W5Ta3 (I-4m2, #119) | HSE06 hybrid DFT (remark: doubtful: it includes the strain energy of another functional's geometry) | E_form -0.1 eV/atom
Ca3AlGa2Si2NbO14 (C2, #5) | DFT (PBEsol) | static dielectric constant κ 26
Mo4Ti3 (R-3m, #166) | DFT (PBEsol) | D(E) averaged from about 0.2 eV below to about 0.2 eV above EF 1.204 states/eV per atom | Hill-averaged shear modulus GH 47.01 GPa | E_VRH 130.3 GPa | C11 247.1 GPa | C12 172.0 GPa | C13 145.0 GPa
GaKCsCl5 (Imm2, #44) | PET-OMat-S (machine-learned potential) | frequency of the highest optical mode at Γ in the computed cell 330.7 1/cm
K3TeO3F3 (R3) | r2SCAN meta-GGA | me* 0.75 m0
Sr2CAs2ClBr (Cm, #8) | r2SCAN meta-GGA | lowest zone-centre optic mode frequency (negative when imaginary) 37.23 1/cm
SrBa2As2O8 (R-3m, #166) | r2SCAN meta-GGA (remark: without LO-TO splitting) | ω_max(Γ) 875 1/cm
AlSrCsI6 (P312, #149) | TASK (remark: doubtful) | me* 1.54 m0
SnCdPb2Se4 (R3m, #160), +1.6% uniaxial deformation along [0001] | AM05 | elastic strain energy 1.024 meV/atom | longitudinal stress in uniaxial tension (+) or compression (−) 0.787 GPa
Cr2WV (Fm-3m, #225) | HSE06 hybrid DFT (remark: doubtful: it includes the strain energy of another functional's geometry) | E_form 0.4 eV/atom
aluminum antimonide | PET-MAD-S 1.6 (machine-learned potential) | directionally averaged lattice thermal conductivity κL at 300 K 47.67 W/mK | Tr(κL)/3 at 300 K with zero isotopic mass variance 49.02 W/mK; vs experiment: thermal conductivity = 56 W/(m K) (300 K)
HgCuAgSiS4 (I-4, #82) | DFT (PBEsol) | lowest zone-centre optic mode frequency (negative when imaginary) 32.87 1/cm | directionally averaged lattice thermal conductivity κL at 300 K 1.088 W/mK | basal-plane (⊥ c) lattice thermal conductivity at T = 300 K 1.235 W/mK | Tr(κL)/3 at 300 K with zero isotopic mass variance 1.092 W/mK
V3Cr2W7 (Immm), +3.6% biaxial strain in the (100) plane | HSE06 hybrid DFT | average volume per atom 15 A^3/atom
HfAg3LiSe4 (P-43m, #215) | HSE06 hybrid DFT | calculated direct gap Eg,dir 2.629 eV | directional harmonic mean hole mass ⟨1/mh*⟩⁻¹ 0.620 m0
SnSi3 (P-6m2, #187) | HSE06 hybrid DFT | lowest zone-centre optic mode frequency (negative when imaginary) 52.04 1/cm
PdPtHf2 (Cmmm, #65) | TM | D(E) averaged from about 0.2 eV below to about 0.2 eV above EF 0.895 states/eV per atom | average electron speed at the Fermi level 5.280 10⁵ m/s
Ir3Sc2Ca (P4/mmm, #123) | HSE06 hybrid DFT | average volume per atom 17 A^3/atom
Tl2LiRbBrCl3 (Pm, #6) | LAK (remark: doubtful: it includes the strain energy of another functional's geometry) | E_form -1.7 eV/atom
Hg2CdSe3 (P3m1, #156) | DFT (PBEsol) (remark: doubtful: two programs disagree under PBEsol) | directionally averaged lattice thermal conductivity κL at 300 K 1.384 W/mK | basal-plane (⊥ c) lattice thermal conductivity at T = 300 K 1.406 W/mK | κph ∥ c at 300 K 1.340 W/mK | Tr(κL)/3 at 300 K with zero isotopic mass variance 1.391 W/mK
Sn2LiI5 (C2, #5) | DFT-LDA | me* 0.18 m0
ZnSnS2 (P-3m1, #164) | PET-MAD-S 1.6 (machine-learned potential) | Hill-averaged shear modulus GH 22.24 GPa | E_VRH 60.52 GPa | C11 106.3 GPa | C12 45.98 GPa | C13 49.01 GPa | C33 163.5 GPa
AuMo (Pmmn, #59), with the lattice vectors of TaAu | DFT-LDA (remark: doubtful) | average electron speed at the Fermi level 3.462 10⁵ m/s
zinc tantalate (C2/m, #12) | r2SCAN+D3(BJ) (remark: doubtful) | me* 0.94 m0
Nb4VCrC2N4 (Cm), +1.5% biaxial strain in the (100) plane | HSE06 hybrid DFT | average volume per atom 10 A^3/atom